Calculated properties

With GGA-PBE, we obtain for TlPdDy (#189) a volume per atom of 22.6 A^3/atom. Experimentally, it has a volume of 21.39 Å³/atom (diffraction).
With r2SCAN+rVV10, we obtain for Bi2Sb2Te3Se3 (R3m) a volume per atom of 31.0 A^3/atom.
With r²SCAN, we obtain for BeSrNCl (#64) a volume per atom of 16.3 A^3/atom.
With r2SCAN+U, we obtain for Cr2Fe4O9 (#8) a volume per atom of 10.4 A^3/atom.
With r2SCAN+rVV10, we obtain for Tl2Au3Te2 (#59) a volume per atom of 27.6 A^3/atom.
With r²SCAN, we obtain for CrMnLi2O4 (#15) a volume per atom of 8.9 A^3/atom.
Calculations on Sn4Cu4Er3 (#71) with GGA-PBE yield a volume per atom of 20.6 A^3/atom.
Calculations on Co2NdGe2 (#139) with GGA-PBE yield a volume per atom of 16.7 A^3/atom.
With r2SCAN+U, we obtain for Ru2ScFeO8 (#13) a volume per atom of 10.7 A^3/atom.
Calculations on VTiO3 (#148) with r²SCAN yield a volume per atom of 10.3 A^3/atom.
With r²SCAN, we obtain for Be7Ni2Co (#123) a volume per atom of 8.4 A^3/atom.
Calculations on VWN2 (P63/mmc) (no spin) with r²SCAN yield a volume per atom of 9.4 A^3/atom.
With r2SCAN+rVV10, we obtain for SnCaF4 (#129) a volume per atom of 14.4 A^3/atom.
Calculations on VThO3 (#62) with r2SCAN+U yield a volume per atom of 12.7 A^3/atom.
With r²SCAN, we obtain for antiperovskite PbSr3O (#221) a volume per atom of 27.6 A^3/atom. In experiments on it, the volume is 27.32 Å³/atom (diffraction).
Calculations on CsCuF6 (R-3m) with HSE06 yield a volume per atom of 18.8 A^3/atom.
With r²SCAN, we obtain for CrCs2O4 (#11) a volume per atom of 24.3 A^3/atom. In the lab, CrCs2O4 (Pnma) shows a volume of 20.71 Å³/atom (diffraction).
With GGA-PBE, we obtain for Mg2U2N5 (Cmmm) a volume per atom of 15.4 A^3/atom.
With r2SCANh, we obtain for NaLaVO4 (P4/nmm) a volume per atom of 12.7 A^3/atom.
Calculations on NiW3B3 (#63) with r²SCAN yield a volume per atom of 10.3 A^3/atom.
With r2SCAN+rVV10, we obtain for HgAgSCl (#55) a volume per atom of 24.1 A^3/atom.
Calculations on Ta4NiSi (P4/mcc) with r2SCAN+rVV10 yield a volume per atom of 15.6 A^3/atom.
Calculations on ZnTi3C2 (#194) with r²SCAN yield a volume per atom of 12.6 A^3/atom.
Calculations on BeBaSi2O6 (#4) with r²SCAN yield a volume per atom of 12.2 A^3/atom.